According to r2SCAN, trigonal Ir2CoPdSi2 (space group P3m1, No. 156) (-1% biaxial strain in the (0001) plane) has a cell volume per atom of 13 Å³/atom.

According to r2SCAN, tetragonal La2NiO4 (space group I4/mmm, No. 139) (remark: not the ground state) has a cell volume per atom of 13 Å³/atom. When it is measured, the volume is 13.61 Å³/atom (diffraction).